DFT results

With GGA-PBEsol, we obtain for strontium orthoplumbate (Sr2PbO4) in I4/mmm (with the lattice vectors of Sr2SnO4) a calculated smallest direct gap of 2.235 eV. Experiment gives Sr2PbO4 (Pbam) an optical gap of 1.75 eV (roughly, at room temperature, by diffuse reflectance, on a powder).